- orthorhombic copper selenophosphate (Cu3PSe4) (space group Pmn2_1, No. 31): DFT-HSE06 calculated widest gap near the Fermi level 1.295 eV, calculated gap between filled and empty levels 1.295 eV; vs expt.: band gap 1.35 eV (optical band gap)
- hexagonal lutetium oxyselenide (Lu2O2Se) (space group P6_3/mmc, No. 194), (11-20) face, 7.4 Å slab: r²SCAN+D3(BJ) surface energy 1.35 J/m²
- MgSc4Ag, (101)-oriented film, ca. 13 Å thick, outermost scandium exchanged for zirconium: DFT-PBEsol mean distance to the nearest neighbour 3.009 Å, height between the outermost atoms 11.12 Å, distance from a replaced site to the nearest atom of the rest of the film 2.970 Å
- tetragonal HfZr2CN2 (space group I4/mmm, No. 139): DFT (LDA) density of states within about 0.2 eV of the Fermi level 0.268 states/eV per atom
- monoclinic MgTl2SiTe2Se2 (space group C2, No. 5): PET-OMat-S (machine-learned potential) bulk modulus 14 GPa
- hexagonal Pd2AsTe (11-20) surface (space group P-6m2, No. 187), 6.0 Å slab: WC work function 4.82 eV
- tetragonal Co2NiB (100) surface (space group I-4, No. 82), 8.4 Å slab: DFT-r2SCAN surface energy 2.67 J/m²
- Rb2AcOsO6 (space group Fm-3m), Ba substituting for Rb, 1 in 8: DFT-r2SCAN lattice constant a 8.702 Å, mean distance from the doped site to its 12 nearest neighbours 2.998 Å, change in volume per atom -0.191 %
- PdNiF6 (space group R-3), (10-10) surface, 7.1 Å film: DFT-PBEsol work function 7.66 eV
- monoclinic NbMo2SSe5 (space group Cm, No. 8), freestanding sheet, 2 monolayers: DFT (LDA) calculated band gap 0.00 eV
- trigonal ZrTi2N3 (space group P-3m1, No. 164), Hf_Zr, substituted fraction x = 1/8: DFT-PBEsol density of states within about 0.4 eV of the Fermi level 0.377 states/eV per atom
- cubic Au4In7Bi (space group P-43m, No. 215), Zn_In (site 1 of 3), substituted fraction x = 1/14: DFT-HSE06 density of states within about 0.4 eV of the Fermi level 0.302 states/eV per atom
- CoNiW2P4 (space group P-3m1), (11-20) surface, 8.2 Å film: DFT-HSE06 (remark: doubtful: it includes the strain energy of another functional's geometry) surface energy 2.51 J/m²
- monoclinic Al4PAs3 (space group Pm, No. 6), neutral V_As (site 3 of 3), 32-site supercell, all Δμ = 0 relative to the elemental phases: DFT (LDA) (remark: doubtful: it includes the strain energy of another functional's geometry) formation energy 4.18 eV
- Ag4Al3 (space group C2/m): DFT-HSE06 (remark: doubtful: it includes the strain energy of another functional's geometry) formation energy -0.04 eV per atom
- rhombohedral Sn5STe4 (space group R-3m, No. 166): PET-MAD-S 1.6 (machine-learned potential) (remark: without LO-TO splitting) highest zone-center phonon 175 cm⁻¹
- rhombohedral germanium phosphide (GeP) (space group R3m, No. 160), freestanding sheet, 2 monolayers: PBEsol+D3 (remark: doubtful) ionization energy 5.20 eV
- Sr2Ag (space group C2/m): DFT-PBEsol volume 37.6 Å³ per atom
- triclinic Al3Ga2NP4 (space group P1, No. 1): MACE-MPA-0+D3(BJ) (machine-learned potential) longitudinal speed of sound in a polycrystal 7.103 km/s, transverse speed of sound in a polycrystal 3.747 km/s, elastic Debye temperature 477.8 K
- rock-salt tantalum monocarbide, Si_C, substituted fraction x = 1/27: r²SCAN+D3(BJ)-ATM (remark: doubtful: it includes the strain energy of another functional's geometry) substitution energy 3.94 eV
- monoclinic Pt4S3Se5 (space group Pm, No. 6): r²SCAN+D3(BJ) formation energy -0.47 eV per atom
- hexagonal La3Ag2NiSn3 (space group P-62m, No. 189): DFT-PBEsol formation energy -0.59 eV per atom
- monoclinic Sc4GeTe4 (110) surface (space group C2/m, No. 12), 11.3 Å slab: DFT-HSE06 ionization energy 4.85 eV
- hexagonal Sc6PtTe2 (space group P-62m, No. 189): DFT-r2SCAN density of states within about 0.2 eV of the Fermi level 1.124 states/eV per atom
- Ba4Ag2N, (010)-oriented film, about 12 Å thick, orientation given in the ordered crystal's axes, with calcium in place of the outermost barium: GAM density of states within about 0.2 eV of the Fermi level 0.872 states/eV per atom
- trigonal YAlSi (space group P31m, No. 157), neutral V_Y, 54-atom simulation cell: DFT-r2SCAN mean outward shift of the defect site's first shell of neighbours -0.053 Å, largest shift of a host atom 0.374 Å
- CsPbAs (space group R3m), (010) surface, 15.3 Å film: r²SCAN+rVV10 ionization energy 3.02 eV
- Cd2OTe (space group I-42d), (110) surface, 8.2 Å film: DFT-HSE06 electron affinity 4.28 eV
- TaNb2W3 (space group P4/mmm), (101) surface, 12.2 Å film: DFT-HSE06 (remark: doubtful: it includes the strain energy of another functional's geometry) surface energy 3.48 J/m²
- MgNd2Ni2 (space group P4/mbm), (100) surface, 3.7 Å film: PBEsol+SOC calculated band gap 0.00 eV
- Ag5Cu (space group Cm): DFT-r2SCAN shortest distance between two atoms 2.730 Å
- rock-salt plutonium monoantimonide (001) surface, 6.1 Å slab: DFT-HSE06 magnetic moment 2.50 μB per atom